Computed values

* Sc2FeIr2CoAl2 in P-4m2: HSE06 (remark: doubtful) volume 14.6 Å³/atom
* SrO in P63/mmc: PBEsol volume 16.6 Å³/atom [lab value: SrO (Fm-3m): volume 17.19 Å³/atom (298 K, diffraction)]
* Bi3As5Te6 in Pm, no. 6, (001) plane strained biaxially by -2%: N12 volume 28.9 Å³/atom
* LaAlP2O6 in R-3m, no. 166, at 5 GPa: PBEsol volume 11.0 Å³/atom